K3Au5In (Imma): theory against experiment

Volume
- measured: 25.80 Å³/atom (293 K, diffraction)
- calculated, DFT-PBE: 27.03 Å³/atom
- calculated, DFT-r2SCAN: 25.96 Å³/atom
- calculated, r²SCAN+rVV10: 25.35 Å³/atom